Compound, Symmetry, System, Method, Cell volume per atom [Å³ per atom], measured
Sc₃₂GeSb₃₁, Im3̄m, -, r²SCAN, 24, -
Ta2V3Ru, P63/mmc, -, r²SCAN+rVV10, 15, -
Bi2GaSe4, R-3m, -, optB88-vdW, 27, -
melilite-type ZnBa₂Ge₂OS₆, -, -, r²SCAN+rVV10, 25, volume 24.96 Å³/atom (diffraction)
Fe₄NbTi, P3̄m1, -, GGA-PBEsol, 12, -
HfNb2C2, R3m, -, r²SCAN, 14, -
Ir₆Ni₅, P1̄, -, r²SCAN, 13, -
BiTi₃, Cmcm, no spin, r²SCAN, 18, -
AgSbSe, Pnma, -, r²SCAN, 30, -
calcium hafnate, R3̄, -, r²SCAN, 13, -
Ga₈CoSm₂, P4/mmm, -, GGA-PBEsol, 18, -
GaCd₂CuS₄, Pmn2₁, -, r²SCAN, 22, -